Relaxed structures from a DFT study of vanadium (V, which isn't a vacancy) on Ti's site in SrTiO3 (Pm-3m)

They can include metastable forms and reference structures, such as a clean host or a free molecule. Learned potentials proposed many of the starting structures, and made any amorphous part.

A periodic cell (O78Sr26Ti25V, atomic moments summing to 0.9 μB), relaxed in r2SCAN with forces of up to 0.10 eV/Å left:
130
Lattice="11.72 3.9067 0 0 11.72 -3.9067 3.9067 0 11.72" pbc="T T T"
O 1.951 7.817 -1.96
O 5.865 7.815 -1.953
Ti 1.956 9.785 -1.953
O 3.906 9.765 -1.954
Ti 5.858 9.764 -1.955
O 7.809 9.785 -1.952
Ti 9.768 9.765 -1.955
O 11.717 9.772 -1.955
O 1.952 11.714 -1.953
O 5.832 11.73 -1.955
O 7.795 13.688 -1.953
Ti 9.782 13.671 -1.954
O 11.716 13.67 -1.954
O 9.759 11.727 -1.948
Sr 0.009 0.008 0.001
O 1.953 1.955 -0.006
O 5.826 1.954 0.009
Sr 3.893 3.901 0.003
Sr 7.813 3.907 -0.011
O 1.953 5.871 -0.004
O 5.865 5.858 0.005
O 9.802 5.861 0.01
Sr 3.894 7.818 -0.002
Sr 7.815 7.818 -0.006
Sr 11.728 7.811 0.002
O 1.95 9.758 0.006
O 5.861 9.766 -0.001
O 9.766 9.767 0.002
Sr 3.897 11.722 -0.003
Sr 7.813 11.716 0.007
Sr 11.729 11.719 0.003
O 9.761 13.678 -0.003
O 5.868 7.806 1.947
O 5.868 11.717 1.949
V 1.949 1.955 1.955
O 3.827 1.956 1.954
Ti 5.877 1.953 1.957
O 1.952 3.914 1.955
O 5.832 3.901 1.952
O 9.794 3.912 1.956
Ti 1.946 5.844 1.955
O 7.832 5.846 1.953
O 3.908 5.866 1.954
Ti 5.84 5.863 1.954
Ti 9.746 5.858 1.951
O 11.8 5.858 1.955
O 1.952 7.812 1.963
O 9.795 7.803 1.956
O 7.818 9.749 1.952
Ti 1.951 9.759 1.955
O 3.909 9.761 1.957
Ti 5.859 9.768 1.955
Ti 9.768 9.77 1.955
O 11.719 9.77 1.955
O 9.762 11.719 1.955
Ti 9.767 13.678 1.953
O 11.715 13.672 1.952
O 13.675 15.62 1.965
O 1.952 1.954 3.914
O 5.827 1.952 3.898
Sr 3.896 3.899 3.905
Sr 7.811 3.906 3.918
Sr 11.731 3.912 3.907
O 5.866 5.857 3.899
O 9.801 5.859 3.898
Sr 3.898 7.817 3.909
Sr 7.812 7.819 3.914
Sr 11.728 7.808 3.907
O 5.862 9.762 3.901
O 9.767 9.765 3.906
O 13.674 9.773 3.913
Sr 3.905 11.72 3.907
Sr 7.806 11.721 3.91
Sr 11.726 11.719 3.908
O 9.761 13.676 3.907
O 13.663 13.671 3.915
O 7.811 1.954 5.845
O 7.82 5.859 5.843
Ti 13.676 5.856 5.839
O 5.861 7.811 5.846
O 5.859 11.717 5.847
O 3.906 1.949 5.864
Ti 5.857 1.953 5.871
O 5.862 3.907 5.852
O 9.765 3.908 5.861
O 3.909 5.861 5.857
Ti 5.859 5.862 5.859
Ti 9.77 5.861 5.863
O 11.721 5.859 5.867
O 9.766 7.812 5.861
O 13.675 7.817 5.875
O 3.904 9.767 5.863
Ti 5.859 9.77 5.862
O 7.814 9.765 5.86
Ti 9.766 9.766 5.861
O 11.719 9.767 5.861
Ti 13.676 9.762 5.86
O 9.765 11.721 5.859
O 13.672 11.723 5.874
Ti 9.759 13.675 5.858
O 11.712 13.677 5.876
Ti 13.673 13.673 5.86
O 5.86 1.954 7.808
Sr 3.91 3.907 7.814
Sr 7.804 3.908 7.817
Sr 11.726 3.909 7.812
O 5.87 5.866 7.806
O 9.769 5.86 7.815
O 13.672 5.859 7.82
Sr 3.914 7.812 7.811
Sr 7.806 7.815 7.815
Sr 11.726 7.811 7.811
O 5.858 9.76 7.808
O 9.766 9.767 7.814
O 13.672 9.772 7.819
Sr 7.803 11.726 7.816
Sr 11.721 11.715 7.805
O 13.666 13.679 7.821
O 3.907 1.958 9.762
Ti 5.859 1.957 9.788
O 7.811 1.956 9.761
O 5.859 3.915 9.756
O 9.766 3.907 9.769
O 13.671 3.908 9.774
Ti 5.86 5.871 9.77
O 7.817 5.865 9.772
Ti 9.764 5.858 9.772
O 11.721 5.859 9.786
Ti 13.677 5.86 9.755
O 13.665 7.816 9.772

A periodic cell (O36Sr12Ti11V, charge -1, atomic moments summing to 1.8 μB), relaxed in r2SCAN with forces of up to 0.23 eV/Å left:
60
Lattice="3.9067 7.8133 3.9067 3.9067 3.9067 -7.8133 -3.9067 7.8133 -3.9067" pbc="T T T"
Ti 1.925 9.76 -9.758
V 1.925 13.653 -9.753
O -0.027 9.729 -9.644
O 1.902 11.686 -9.647
Sr 3.892 7.786 -7.798
O 2.037 9.624 -7.798
Sr -0.027 11.695 -7.805
Sr 3.872 11.707 -7.799
Sr 3.879 15.602 -7.805
O 1.818 13.76 -7.744
O -0.022 9.762 -5.969
O 1.945 11.685 -5.952
O 3.863 5.86 -5.94
Ti 1.93 9.748 -5.852
Ti 1.921 13.655 -5.877
O 3.881 13.668 -5.937
Ti 1.951 5.841 -5.841
Ti -1.97 9.741 -5.817
Ti 5.839 9.735 -5.843
Ti 5.835 13.654 -5.845
O -0.033 5.811 -5.738
O 1.903 7.788 -5.73
O 3.882 9.709 -5.741
O 5.814 11.696 -5.72
O -0.036 13.629 -5.723
O 1.906 15.606 -5.711
O 2.021 5.723 -3.887
Sr -0.02 7.79 -3.892
Sr 3.875 7.798 -3.894
O -1.877 9.636 -3.948
O 5.932 9.629 -3.881
O 1.827 9.853 -3.899
Sr -0.025 11.699 -3.887
Sr 3.882 11.697 -3.901
Sr 7.791 11.701 -3.888
O 2.028 13.519 -3.878
O 5.729 13.77 -3.894
Sr 3.876 15.607 -3.899
O 1.944 7.79 -2.057
O 5.854 11.704 -2.058
O 1.941 15.598 -2.072
O -0.034 5.869 -2.044
O 3.881 9.768 -2.044
Ti 1.943 13.648 -1.955
O -0.032 13.663 -2.044
Ti 1.93 5.836 -1.933
Ti 1.905 9.742 -1.942
Ti 5.822 9.747 -1.923
O -0.034 1.909 -1.844
O 1.901 3.894 -1.835
O -0.015 9.717 -1.846
O 1.899 11.687 -1.819
O 1.813 5.955 0.012
Sr 3.886 7.793 0.019
O 2.023 9.616 0.015
O 5.723 9.872 0.003
Sr 3.874 11.698 0.022
O 1.82 13.761 0.006
O 1.942 11.692 1.846
O 1.946 3.892 1.862

A periodic cell (O78Sr26Ti25V, charge -1, atomic moments summing to 1.8 μB), relaxed in r2SCAN:
130
Lattice="11.72 3.9067 0 0 11.72 -3.9067 3.9067 0 11.72" pbc="T T T"
O 1.955 7.817 -2.012
Ti 1.948 9.789 -1.954
O 3.906 9.776 -1.989
Ti 5.86 9.77 -1.955
Ti 9.768 9.764 -1.958
O 5.863 11.72 -1.994
O 7.816 13.681 -1.996
Ti 9.755 13.671 -1.955
O 5.853 7.815 -1.914
O 7.811 9.765 -1.914
O 1.948 11.72 -1.903
O 9.765 11.723 -1.908
O 11.722 13.676 -1.913
Sr 0.006 0.007 0.005
O 2 1.9 -0.041
O 5.823 1.987 -0.007
Sr 3.9 3.901 0.008
Sr 7.813 3.907 0.003
O 5.9 5.816 0.001
O 1.906 5.919 -0.002
O 9.711 5.898 0
Sr 3.902 7.813 0.001
Sr 7.819 7.81 -0.001
Sr 11.727 7.806 0.001
O 1.994 9.708 0.004
O 9.805 9.732 0.004
O 5.822 9.809 -0.003
Sr 3.899 11.725 -0.001
Sr 7.809 11.725 0
Sr 11.72 11.722 -0.001
O 9.73 13.708 0.002
O 1.956 3.907 1.906
O 9.774 3.908 1.921
O 3.903 5.858 1.912
Ti 9.79 5.858 1.947
O 11.715 5.866 1.908
O 5.862 7.811 1.898
O 7.815 9.768 1.915
O 1.954 11.711 1.923
O 9.773 11.718 1.921
O 11.722 13.677 1.908
O 3.909 1.947 1.998
V 1.952 1.955 1.954
Ti 5.833 1.957 1.962
O 5.85 3.905 1.994
Ti 1.957 5.84 1.954
Ti 5.871 5.866 1.955
O 7.808 5.854 2
O 1.948 7.81 2.01
O 9.762 7.813 1.988
Ti 1.95 9.761 1.952
O 3.908 9.762 1.99
Ti 5.859 9.769 1.957
Ti 9.768 9.766 1.954
O 11.72 9.754 1.994
O 5.861 11.716 1.995
O 7.821 13.669 1.995
Ti 9.766 13.677 1.958
O 5.911 1.905 3.907
O 1.904 2.004 3.947
Sr 3.902 3.9 3.902
Sr 7.813 3.905 3.904
Sr 11.722 3.915 3.899
O 1.99 5.812 3.918
O 9.803 5.833 3.915
O 5.811 5.908 3.903
Sr 3.903 7.81 3.905
Sr 7.815 7.811 3.906
Sr 11.724 7.805 3.9
O 5.898 9.705 3.899
O 9.73 9.797 3.908
Sr 3.904 11.727 3.904
Sr 7.812 11.725 3.91
Sr 11.723 11.72 3.908
O 9.824 13.642 3.903
O 13.637 13.712 3.912
O 3.913 1.952 5.826
O 5.862 3.908 5.801
O 7.807 5.861 5.815
Ti 13.673 5.858 5.822
O 9.765 7.813 5.83
O 3.908 9.767 5.819
O 11.718 9.766 5.826
O 5.861 11.713 5.784
O 13.676 11.721 5.827
Ti 5.857 1.955 5.875
O 9.765 3.908 5.894
O 3.905 5.858 5.903
Ti 5.861 5.861 5.861
Ti 9.767 5.86 5.858
O 11.709 5.857 5.923
O 5.857 7.811 5.9
O 13.671 7.819 5.927
Ti 5.859 9.77 5.86
O 7.814 9.766 5.891
Ti 9.766 9.765 5.86
Ti 13.676 9.759 5.861
O 9.767 11.718 5.891
Ti 9.764 13.675 5.862
O 11.724 13.671 5.904
Ti 13.673 13.672 5.858
O 5.821 2.007 7.798
Sr 3.909 3.898 7.816
Sr 7.806 3.906 7.817
Sr 11.727 3.909 7.812
O 5.898 5.814 7.809
O 13.711 5.817 7.827
O 9.706 5.892 7.818
Sr 3.908 7.818 7.815
Sr 7.809 7.815 7.814
Sr 11.722 7.805 7.81
O 9.804 9.731 7.812
O 5.825 9.82 7.803
O 13.632 9.816 7.822
Sr 7.81 11.726 7.822
Sr 11.718 11.723 7.814
O 13.718 13.637 7.817
O 7.824 1.954 9.706
O 9.767 3.905 9.73
O 3.904 5.863 9.729
O 11.711 5.865 9.722
O 13.672 7.817 9.735
O 3.901 1.952 9.8
Ti 5.864 1.951 9.803
O 5.859 3.914 9.801
O 13.67 3.905 9.818
Ti 5.861 5.866 9.772
O 7.81 5.86 9.816
Ti 9.766 5.859 9.767
Ti 13.678 5.856 9.751

A periodic cell (O36Sr12Ti11V, atomic moments summing to 0.9 μB), relaxed in r2SCAN with forces of up to 0.30 eV/Å left:
60
Lattice="3.9067 7.8133 3.9067 3.9067 3.9067 -7.8133 -3.9067 7.8133 -3.9067" pbc="T T T"
O -0.003 9.851 -9.695
O 1.865 13.6 -7.866
O 2.04 9.82 -7.827
Sr 0.001 11.723 -7.841
O -0.002 9.654 -5.954
O 3.905 13.56 -5.967
O 2.056 15.617 -5.955
Ti 1.955 5.849 -5.872
O 3.925 5.754 -5.939
O 2.051 7.803 -5.943
Ti -1.952 9.757 -5.882
Ti 1.958 9.754 -5.885
Ti 1.947 13.662 -5.878
O 0.006 5.95 -5.794
O 5.763 7.811 -5.813
O 3.905 9.861 -5.792
O 1.849 11.713 -5.818
O 5.76 15.615 -5.809
O 2.04 5.913 -3.924
Sr -3.898 7.819 -3.912
Sr -0.009 7.817 -3.912
Sr 3.912 7.788 -3.941
O 1.869 9.692 -3.924
O -1.861 9.818 -3.888
O 5.949 9.831 -3.922
Sr -0.005 11.696 -3.918
Sr 3.909 11.71 -3.927
O 5.783 13.591 -3.919
O 2.042 13.739 -3.933
Sr 3.912 15.619 -3.933
O 0.004 5.745 -2.058
O 3.903 9.654 -2.057
O 0.005 13.567 -2.062
O 2.061 3.891 -2.031
Ti -1.962 5.864 -1.976
Ti 1.943 5.85 -1.968
O -1.857 7.796 -2.037
V -1.955 9.758 -1.973
Ti 1.947 9.755 -1.981
Ti 5.858 9.754 -1.976
O 2.059 11.711 -2.044
Ti 1.951 13.664 -1.97
O 0.006 2.045 -1.882
O 3.913 5.952 -1.898
O 1.859 7.801 -1.906
O -0.016 9.852 -1.91
O 5.757 11.706 -1.898
O 1.854 15.614 -1.893
Sr 0.007 3.884 -0.002
O 1.87 5.786 -0.023
Sr -0.01 7.816 -0.037
Sr 3.896 7.8 -0.014
O 5.773 9.678 -0.009
O 2.035 9.827 -0.022
Sr -0.012 11.693 -0.034
Sr 3.901 11.709 -0.02
O 1.867 13.586 -0.02
Ti 1.956 5.837 1.937
O 2.056 7.803 1.867
Ti 1.95 9.756 1.934

A periodic cell (O36Sr12Ti11V, charge +1), relaxed in HSE06 with forces of up to 0.29 eV/Å left:
60
Lattice="3.9067 7.8133 3.9067 3.9067 3.9067 -7.8133 -3.9067 7.8133 -3.9067" pbc="T T T"
Sr 0.012 11.736 -11.706
Ti 1.957 9.707 -9.757
O 0.008 9.787 -9.764
V 1.94 13.652 -9.754
O 1.955 13.677 -7.892
O 1.959 5.858 -7.814
Sr -0.002 7.815 -7.807
O 1.951 9.787 -7.822
Sr 0.007 11.732 -7.817
Sr 3.883 15.6 -7.833
O 1.968 3.909 -5.866
O 0.007 5.856 -5.86
Ti 1.902 5.864 -5.857
O 3.981 5.862 -5.866
O 1.968 7.81 -5.871
Ti -1.953 9.769 -5.893
O -0.004 9.759 -5.851
Ti 1.951 9.768 -5.859
O 3.91 9.755 -5.856
Ti 5.85 9.783 -5.867
O 1.959 11.727 -5.878
O 3.906 13.673 -5.871
Ti 5.857 13.655 -5.86
O 1.964 15.626 -5.876
O -1.96 7.813 -5.849
Ti 1.948 13.671 -5.804
Sr 0.004 3.902 -3.905
O -1.954 5.877 -3.901
O 1.97 5.856 -3.915
Sr -0.014 7.836 -3.889
Sr 3.916 7.797 -3.921
O 1.941 9.775 -3.905
O 5.861 9.754 -3.911
Sr -0.027 11.693 -3.889
Sr 3.901 11.713 -3.907
O 1.956 13.68 -3.914
O 1.951 17.571 -3.901
O -1.951 9.769 -3.846
O -1.952 3.917 -1.952
O -0.005 5.878 -1.962
Ti 1.952 5.862 -1.954
O 3.914 5.868 -1.97
O 1.942 7.819 -1.95
O -1.947 7.895 -1.956
O -0.059 9.772 -1.954
Ti 1.983 9.766 -1.956
O 3.902 9.773 -1.955
Ti 5.877 9.767 -1.975
O -1.953 11.663 -1.958
O -0.003 13.66 -1.956
O -0.001 1.953 -1.945
O 1.947 3.903 -1.947
O 1.945 11.722 -1.947
Ti 1.924 13.674 -1.922
Sr 0.023 3.886 0.021
O 1.958 5.848 0.001
Sr -0.013 7.822 -0.014
Sr 3.901 7.813 -0.004
O 1.948 9.768 0
O 1.954 7.802 1.951

A periodic cell (O36Sr12Ti11V, net moment 1 μB), relaxed in HSE06 with forces of up to 0.14 eV/Å left:
60
Lattice="3.9067 7.8133 3.9067 3.9067 3.9067 -7.8133 -3.9067 7.8133 -3.9067" pbc="T T T"
V 1.95 13.672 -9.767
Sr 3.909 3.912 -7.809
O 1.986 5.858 -7.805
O 1.965 9.758 -7.809
Sr 0.007 11.724 -7.819
Sr 3.899 11.725 -7.818
O 1.954 13.673 -7.792
Sr 3.899 15.618 -7.817
O 1.984 3.915 -5.855
O 0.022 5.847 -5.859
Ti 1.918 5.859 -5.855
O 4.013 5.855 -5.861
O 1.986 7.799 -5.858
O 5.857 7.835 -5.859
O 0.004 9.746 -5.875
Ti 5.848 9.749 -5.852
Ti 1.946 9.767 -5.868
O 1.939 11.714 -5.851
Ti 1.95 13.671 -5.878
Ti 5.857 13.671 -5.86
O 1.951 15.636 -5.851
O 3.909 17.571 -5.859
Ti -1.955 9.768 -5.841
O 3.9 9.781 -5.843
O 3.905 13.672 -5.84
Sr -0.004 3.904 -3.894
O 1.988 5.865 -3.918
Sr -0.016 7.824 -3.896
Sr 3.918 7.802 -3.915
O -1.952 9.765 -3.929
O 1.92 9.761 -3.897
O 5.857 9.777 -3.9
Sr -0.012 11.714 -3.901
Sr 3.905 11.72 -3.919
O 1.957 13.668 -3.901
Sr 3.902 15.629 -3.915
O 1.968 3.911 -1.963
O 0.008 5.845 -1.972
Ti -1.948 5.874 -1.961
O -1.948 7.791 -1.955
O 1.923 7.826 -1.956
O -0.1 9.771 -1.953
Ti 1.978 9.767 -1.958
O 3.886 9.779 -1.955
O 1.925 11.711 -1.96
O -0.001 13.682 -1.955
Ti 1.927 13.676 -1.962
O 1.957 15.616 -1.964
Ti 1.955 5.858 -1.945
O 3.904 5.879 -1.939
Ti 5.878 9.763 -1.944
Sr 0.002 3.9 0.003
O 1.941 5.868 -0.006
Sr 3.906 7.81 0.007
O 1.922 9.768 -0.01
O 5.857 9.771 -0.008
O 1.956 13.662 -0.009
O 3.909 9.768 1.933
O 1.954 7.819 1.952
O 1.953 11.715 1.953

A periodic cell (O36Sr12Ti11V, charge -1, net moment 2 μB), relaxed in HSE06 with forces of up to 0.16 eV/Å left:
60
Lattice="3.9067 7.8133 3.9067 3.9067 3.9067 -7.8133 -3.9067 7.8133 -3.9067" pbc="T T T"
Sr 0.007 11.721 -11.712
O 0.002 9.771 -9.765
Sr 3.914 7.805 -7.803
O 1.963 9.763 -7.81
Sr 0 11.72 -7.821
O 1.943 13.671 -7.743
O 1.949 3.913 -5.859
Ti 1.977 5.861 -5.855
O 3.875 5.86 -5.854
O 1.953 7.814 -5.863
O 5.859 7.84 -5.854
O 0.008 9.762 -5.884
Ti 1.951 9.768 -5.866
O 3.906 9.768 -5.858
Ti 5.861 9.751 -5.854
Ti 1.949 13.67 -5.892
O 5.856 15.622 -5.861
Ti -1.95 9.768 -5.828
O 1.95 11.709 -5.842
O 3.91 13.667 -5.847
O 1.958 15.63 -5.841
O -1.945 9.768 -3.977
O 1.946 5.871 -3.902
Sr -0.003 7.812 -3.907
Sr 3.907 7.812 -3.909
O 1.959 9.755 -3.912
O 5.859 9.772 -3.902
Sr -0.003 11.719 -3.901
Sr 3.908 11.722 -3.909
O 1.954 13.662 -3.89
O 5.859 13.675 -3.909
Sr 3.905 15.624 -3.912
O 1.955 3.917 -1.973
Ti -1.957 5.874 -1.961
O -0.001 5.858 -1.956
O -1.952 7.786 -1.959
O 1.952 7.812 -1.952
V -1.954 9.766 -1.954
O 0.03 9.766 -1.96
Ti 1.928 9.764 -1.959
O 3.912 9.763 -1.955
O 1.956 11.712 -1.956
O -0.003 13.668 -1.955
Ti 1.965 13.675 -1.97
O 3.901 13.676 -1.953
O 1.947 15.622 -1.974
Ti 1.954 5.857 -1.948
O 3.898 5.863 -1.93
Ti 5.847 9.763 -1.937
O 1.942 5.862 -0.004
Sr -0.007 7.821 -0.009
Sr 3.905 7.815 0.004
O 1.954 9.765 0.002
O 5.857 9.777 -0.017
Sr -0.007 11.716 -0.007
Sr 3.903 11.717 0.001
O 1.953 13.667 -0.006
O 3.902 9.772 1.94
O 1.958 7.817 1.955
Ti 1.952 9.766 1.952

A periodic cell (O36Sr12Ti11V, charge -2, net moment 3 μB), relaxed in HSE06 with forces of up to 0.16 eV/Å left:
60
Lattice="3.9067 7.8133 3.9067 3.9067 3.9067 -7.8133 -3.9067 7.8133 -3.9067" pbc="T T T"
O -0.007 9.858 -9.68
O 2.065 9.815 -7.821
Sr 0.001 11.712 -7.846
O 1.845 13.587 -7.751
O 3.822 5.737 -5.971
O 0.01 9.646 -6.003
O 3.913 13.537 -5.978
Ti 1.992 5.842 -5.879
O 2.056 7.813 -5.949
Ti 1.956 9.755 -5.886
Ti 1.936 13.655 -5.919
O 2.07 15.618 -5.936
O -0.018 5.981 -5.766
O 5.754 7.886 -5.803
Ti -1.946 9.765 -5.839
O 3.902 9.891 -5.784
O 1.828 11.699 -5.786
O 5.739 15.594 -5.806
O -1.842 9.831 -4.007
O 2.039 5.934 -3.913
Sr -0.006 7.811 -3.922
Sr 3.909 7.795 -3.933
O 1.868 9.671 -3.935
O 5.969 9.851 -3.916
Sr -0.005 11.709 -3.914
Sr 3.909 11.713 -3.926
O 5.741 13.592 -3.926
O 2.064 13.73 -3.908
Sr 3.903 15.609 -3.937
O 2.083 3.907 -2.064
O 0.008 5.713 -2.067
O 3.929 9.623 -2.083
O 2.096 11.709 -2.053
O 0.012 13.561 -2.076
Ti -1.96 5.881 -1.984
Ti 1.944 5.851 -1.966
O -1.845 7.719 -2.047
V -1.953 9.756 -1.972
Ti 1.914 9.762 -1.974
Ti 5.839 9.751 -1.957
Ti 1.972 13.667 -1.989
O -0.001 2.068 -1.874
O 1.851 7.792 -1.901
O 0.085 9.868 -1.878
O 5.719 11.707 -1.889
O 1.84 15.614 -1.913
O 3.901 5.961 -1.847
Sr 0.003 3.889 -0.006
O 1.844 5.789 -0.027
Sr -0.004 7.809 -0.031
Sr 3.904 7.812 -0.009
O 5.754 9.688 -0.036
O 2.073 9.828 -0.016
Sr -0.014 11.709 -0.018
Sr 3.902 11.705 -0.02
O 1.847 13.566 -0.026
Sr 0.007 15.62 -0.021
Ti 1.955 5.818 1.946
O 2.078 7.823 1.863
Ti 1.948 9.755 1.933

A periodic cell (O36Sr12Ti11V, charge -3), relaxed in HSE06 with forces of up to 0.13 eV/Å left:
60
Lattice="3.9067 7.8133 3.9067 3.9067 3.9067 -7.8133 -3.9067 7.8133 -3.9067" pbc="T T T"
Ti 1.935 9.789 -9.77
V 1.941 13.672 -9.767
O -0.019 9.885 -9.634
Sr 3.895 7.808 -7.799
O 2.081 9.777 -7.812
Sr -0.006 11.731 -7.821
O 1.826 13.662 -7.798
Sr 3.885 15.627 -7.812
O 3.845 5.746 -5.981
O -0.013 9.645 -5.996
O 3.901 13.535 -5.99
Ti 1.975 5.856 -5.859
O 2.055 7.822 -5.869
Ti 5.85 9.745 -5.855
Ti 1.941 9.767 -5.861
Ti 1.932 13.67 -5.889
Ti 5.844 13.673 -5.861
O 2.07 15.624 -5.87
O 5.734 7.823 -5.844
Ti -1.963 9.766 -5.83
O 1.803 11.719 -5.847
O 5.711 15.626 -5.85
O -0.018 5.996 -5.729
O 3.896 9.896 -5.738
O 2.065 5.863 -3.898
Sr -0.02 7.825 -3.892
Sr 3.901 7.798 -3.924
O -1.844 9.775 -3.921
O 1.823 9.756 -3.915
O 5.988 9.777 -3.904
Sr -0.019 11.707 -3.9
Sr 3.89 11.727 -3.901
Sr 7.804 11.717 -3.905
O 2.083 13.685 -3.908
O 5.711 13.667 -3.914
Sr 3.893 15.615 -3.913
O -0.012 5.735 -2.086
O 3.902 9.629 -2.09
O -0.003 13.551 -2.091
O 2.071 3.909 -1.959
Ti 1.936 5.858 -1.951
O -1.855 7.804 -1.96
Ti 1.907 9.769 -1.953
O 2.086 11.723 -1.966
Ti 1.954 13.674 -1.966
O 1.819 7.807 -1.939
Ti 5.832 9.761 -1.941
O 5.703 11.717 -1.942
O 1.813 15.629 -1.944
O -0.015 2.085 -1.828
O 3.895 5.987 -1.828
O 0.037 9.884 -1.838
O 1.81 5.846 -0.001
Sr -0.014 7.813 -0.014
Sr 3.889 7.821 0.011
O 2.086 9.775 0.005
O 5.712 9.759 -0.003
Sr 3.893 11.709 -0.004
O 1.808 13.667 -0.005
O 2.079 7.814 1.945

A periodic cell (O36Sr12Ti11V, charge -3, net moment 4 μB), relaxed in HSE06 with forces of up to 0.24 eV/Å left:
60
Lattice="3.9067 7.8133 3.9067 3.9067 3.9067 -7.8133 -3.9067 7.8133 -3.9067" pbc="T T T"
Ti 1.939 9.799 -9.758
V 1.942 13.673 -9.768
O -0.022 9.879 -9.627
Sr 3.896 7.812 -7.803
O 2.098 9.767 -7.831
Sr -0.004 11.724 -7.821
Sr 3.887 11.72 -7.824
Sr 3.885 15.63 -7.805
O 1.793 13.664 -7.742
O 3.814 5.735 -5.996
O -0.006 9.642 -6.02
O 3.898 13.54 -6
Ti 1.98 5.869 -5.853
O 2.062 7.812 -5.869
Ti 5.847 9.734 -5.866
Ti 1.926 13.658 -5.899
Ti 5.847 13.672 -5.861
O 2.071 15.63 -5.866
O 5.71 15.605 -5.853
O 5.729 7.889 -5.841
Ti -1.953 9.778 -5.82
Ti 1.944 9.752 -5.846
O 1.801 11.732 -5.837
O -0.032 6.001 -5.709
O 3.893 9.91 -5.725
O -1.817 9.78 -3.979
O 2.072 5.871 -3.894
Sr -0.036 7.819 -3.898
Sr 3.916 7.806 -3.917
O 1.81 9.752 -3.908
O 5.999 9.796 -3.907
Sr -0.018 11.715 -3.9
Sr 3.905 11.73 -3.9
O 2.087 13.689 -3.885
O 5.691 13.655 -3.926
Sr 3.896 15.612 -3.92
O -0.006 5.715 -2.093
O 3.914 9.622 -2.104
O -0.002 13.56 -2.096
O 2.081 3.902 -1.974
Ti 1.936 5.87 -1.966
O -1.845 7.738 -1.976
Ti 1.9 9.761 -1.965
O 2.092 11.735 -1.968
Ti 1.964 13.668 -1.966
O 1.818 7.805 -1.942
Ti 5.823 9.771 -1.94
O 5.696 11.704 -1.936
O 1.81 15.625 -1.944
O -0.014 2.087 -1.817
O 3.885 5.986 -1.793
O 0.068 9.89 -1.819
O 1.787 5.855 0.008
Sr 3.893 7.826 0.014
O 2.099 9.779 0.015
O 5.703 9.753 -0.02
Sr 3.879 11.707 -0.008
O 1.791 13.645 -0.001
O 2.08 7.832 1.941
Sr 3.901 7.808 3.9

A periodic cell (O36Sr12Ti11V, charge -3, net moment 2 μB), relaxed in HSE06:
60
Lattice="3.9067 7.8133 3.9067 3.9067 3.9067 -7.8133 -3.9067 7.8133 -3.9067" pbc="T T T"
Ti 1.948 9.796 -9.764
O 1.967 9.751 -7.818
Sr 0.017 11.725 -7.828
Sr 3.894 11.731 -7.823
O 1.945 13.672 -7.74
O -0.016 5.875 -5.856
O 3.831 5.857 -5.86
O 1.94 7.822 -5.856
O 5.86 7.887 -5.854
O 0.009 9.771 -5.884
Ti 1.957 9.759 -5.851
O 3.9 9.79 -5.863
Ti 1.945 13.664 -5.894
O 3.908 13.667 -5.85
O 5.852 15.613 -5.864
O 3.897 17.561 -5.858
Ti 1.989 5.869 -5.847
Ti -1.947 9.775 -5.826
O 1.94 11.72 -5.847
O 1.949 15.626 -5.847
O -1.947 9.767 -3.98
O 1.937 5.863 -3.897
Sr -3.898 7.823 -3.898
Sr -0.028 7.818 -3.896
Sr 3.933 7.807 -3.918
O 1.969 9.762 -3.917
O 5.867 9.783 -3.904
Sr -0.019 11.713 -3.892
Sr 3.916 11.723 -3.904
O 1.956 13.669 -3.895
O 5.844 13.672 -3.919
Sr 3.907 15.623 -3.908
O 1.965 3.905 -1.967
O 0.005 5.835 -1.951
Ti 1.948 5.866 -1.962
O -1.956 7.739 -1.961
O 1.965 7.804 -1.958
V -1.954 9.766 -1.954
O 0.075 9.768 -1.954
Ti 1.916 9.756 -1.967
O 3.921 9.751 -1.958
O 1.977 11.73 -1.959
O 0.008 13.691 -1.956
Ti 1.967 13.667 -1.969
O 1.957 15.627 -1.967
O 3.896 5.855 -1.93
Ti 5.845 9.771 -1.938
O 5.835 11.709 -1.948
Sr 0.01 3.894 0.008
O 1.939 5.874 0.004
Sr 3.905 7.815 0.001
O 1.968 9.767 0.012
O 5.856 9.77 -0.012
Sr -0.011 11.709 -0.01
Sr 3.896 11.716 -0.003
O 1.945 13.656 -0.003
O 3.904 9.772 1.942
Ti 1.957 5.829 1.95
O 1.959 7.826 1.956
Ti 1.953 9.766 1.953

A periodic cell (O36Sr12Ti11V, charge +1), relaxed in DD-RSH-CAM with forces of up to 0.19 eV/Å left:
60
Lattice="3.9067 7.8133 3.9067 3.9067 3.9067 -7.8133 -3.9067 7.8133 -3.9067" pbc="T T T"
O 0.007 9.789 -9.765
Ti 1.967 9.639 -9.733
V 1.904 13.546 -9.714
O 1.981 13.696 -7.967
O 1.97 5.862 -7.805
Sr -0.028 7.821 -7.792
O -1.954 9.756 -7.8
O 1.958 9.797 -7.846
Sr -0.053 11.677 -7.765
Sr 3.921 11.69 -7.795
Sr 3.869 15.573 -7.826
O 0.026 5.861 -5.861
Ti 1.851 5.864 -5.857
O 4.058 5.885 -5.892
O -1.933 7.814 -5.855
O 1.989 7.815 -5.875
Ti 5.821 9.695 -5.879
O 0.02 9.765 -5.869
O 3.919 9.79 -5.872
O 1.958 11.74 -5.908
Ti 5.841 13.597 -5.85
O 3.901 13.683 -5.875
O 1.96 15.622 -5.89
O 1.988 3.925 -5.85
Ti -1.975 9.756 -5.849
Ti 1.934 9.769 -5.84
Ti 1.945 13.664 -5.752
O -1.955 5.884 -3.908
O 1.988 5.869 -3.924
Sr -0.008 7.84 -3.886
Sr 3.896 7.809 -3.894
O -1.928 9.789 -3.885
O 1.96 9.788 -3.928
O 5.854 9.789 -3.894
Sr -0.052 11.664 -3.866
Sr 3.892 11.682 -3.89
Sr 7.774 11.701 -3.911
O 1.956 13.678 -3.929
O -1.945 3.926 -1.953
O 1.956 3.918 -1.96
O -0.009 5.887 -1.972
Ti 1.958 5.864 -1.962
O 3.921 5.873 -1.989
O 1.947 7.827 -1.97
O -1.933 7.932 -1.979
O -0.031 9.791 -1.982
Ti 5.882 9.763 -1.978
O 1.95 11.736 -1.95
O 0.005 1.956 -1.945
Ti 1.949 9.77 -1.938
O 3.894 9.783 -1.949
O 0.02 13.704 -1.948
Ti 1.88 13.673 -1.878
Sr 0.023 3.852 0.022
O 1.965 5.888 -0.011
Sr 3.894 7.825 -0.003
O 1.942 9.774 -0.004
Sr 3.917 11.678 0.004
O 1.974 3.957 1.936
O 1.959 7.847 1.954
